Calculated properties

Pd2PtTeS4Se [P1] by rVV10 -> bulk modulus 58 GPa
ordered Nb4Mo0.5W0.5 [P-1] by HSE12s -> density of states within about 0.4 eV of the Fermi level 0.971 states/eV per atom, energy of mixing from Nb4Mo and Nb4W in the I4/m structure 0.983 meV/atom
alpha-arsenic telluride [C2/m], under uniaxial strain of -4.5% in the [001] direction, other dimensions fixed by rVV10 -> computed smallest direct gap 0.384 eV; vs experiment: unstrained As2Te3 (C2/m): band gap 1.0 eV (298 K)
Sn4BN3 [Pm-3m] by PET-OMAD-S (machine-learned potential) -> longitudinal speed of sound in a polycrystal 5.981 km/s, transverse speed of sound in a polycrystal 3.394 km/s, elastic Debye temperature 469.6 K
Nb3IrPt2 [P4/mmm] by vdW-DF2 -> formation energy -0.59 eV per atom
Li2Au2SnPbO4 [C2] by HSE06 -> electron effective mass 0.40 electron masses
Nb5In [P4/mmm], +2.4% biaxial strain in the (001) plane by PET-OMat-S (machine-learned potential) -> lowest optical phonon at the zone centre (negative if imaginary) 67.71 cm⁻¹
In3AlP2As2 [Cmm2] by GW (G0W0 from HSE06) -> computed smallest direct gap 1.538 eV
Sn3GeS2Se6 [P3m1], (0001) biaxial strain, ε = -0.8% by HSE06+D3(BJ) -> computed band gap 0.69 eV
ScV2N [Cmmm] by PBEsol -> volume 12.8 Å³ per atom
HfGeSi2O8 [Immm] by PBEsol -> hole mass (harmonic mean over directions) 1.502 m_e, shear modulus (Hill average) 138.4 GPa, Young's modulus (Hill average) 351.5 GPa, Poisson's ratio (Hill average) 0.270, longitudinal speed of sound in a polycrystal 8.282 km/s
hexagonal diamond Si [P63/mmc], +3% biaxial strain in the (10-10) plane by PBEsol -> volume 21.0 Å³ per atom; vs experiment: unstrained Si (Fd-3m): volume 20.02 Å³/atom (298 K, diffraction)
SnSe (tin selenide) [I4/m] by PET-OMat-S (machine-learned potential) (remark: doubtful: it includes the strain energy of another functional's geometry) -> formation energy -0.35 eV per atom; vs experiment: SnSe (Pnma): formation enthalpy -94.1 kJ/mol (298 K)
In3AlP3As [Amm2], (010) biaxial strain, ε = -2.4% by PBEsol -> volume 24.0 Å³ per atom
ScRhAu2 [I4/mmm] by PBEsol -> lowest optical phonon at the zone centre (negative if imaginary) 88.77 cm⁻¹, resistivity from phonons at 300 K (in the basal plane) 20.67 μΩ cm, resistivity from phonons at 300 K (along c) 8.251 μΩ cm, electron-phonon coupling constant λ 0.133, electrons' mean free path at 300 K 19.11 nm
Ta3Au [P4/mmm] by LDA+SOC -> density of states within about 0.2 eV of the Fermi level 0.926 states/eV per atom, mean Fermi velocity 3.511 10⁵ m/s
ordered Mg0.5Zn0.5O [Cm] by r2SCAN -> mean electronic relative permittivity 3.441, long-wavelength refractive index (mean over directions) 1.855
LaTiPt2Ge2 [P-3m1], on the lattice of LaScPt2Ge2 by r2SCAN -> computed band gap 0.00 eV
BaSr2Tl3S3Cl3 [Cm], -2% biaxial strain in the (001) plane by r2SCAN -> longest distance from Sr to its first shell of neighbours 2.941 Å, strain normal to the (001) plane 1.959 %
CaLaNi [Cmcm] by PBEsol -> bulk modulus 34 GPa
Cs2TeS2 [Cmc21] by HSE06 -> computed band gap 2.16 eV
InCu [Cmcm] by mBEEF -> density of states within about 0.2 eV of the Fermi level 0.335 states/eV per atom, mean Fermi velocity 10.99 10⁵ m/s
MgBeSe2 [Cm] by PBEsol (remark: doubtful) -> electron effective mass 0.43 electron masses
Fe3Ir [Pm-3n] by SevenNet-0 (machine-learned potential) -> bulk modulus 234 GPa
orthorhombic barium orthosilicate [Pnma] by PBEsol -> volume 15.6 Å³ per atom; vs experiment: volume 15.84 Å³/atom (diffraction)
VWCuPt [Pmmm] by rev-vdW-DF2 -> density of states within about 0.2 eV of the Fermi level 1.002 states/eV per atom, mean Fermi velocity 3.468 10⁵ m/s
FeRh2In [Fm-3m] by HSE06 -> magnetic moment 1.25 μB per atom
Mg5S3SeTe [Imm2] by CAM-B3LYP -> volume 25.3 Å³ per atom
Si13C [I-4m2] by rVV10 (remark: doubtful: it includes the strain energy of another functional's geometry) -> formation energy 0.13 eV per atom
LiK2BiF6 [R-3] by PBEsol (remark: doubtful) -> electron effective mass 1.74 electron masses
Rb3CuI2 [Immm], using the Rb3AuI2 cell parameters by HSE06 -> computed band gap 2.69 eV
MgIrCuGa [F-43m] by HSE06 -> bulk modulus 144 GPa